DFT (r2SCAN) predicts that simple cubic Bi (space group Pm-3m) has a volume of 34.5 Å^3/atom. Experiment gives Bi (R-3m) a volume of 34.99 Å³/atom (4 K, diffraction). DFT (PBE) gives Sr2ZrSnO6 (space group P4/m) (+1% biaxial strain parallel to (001)) an electron effective mass m* of 0.42 m0.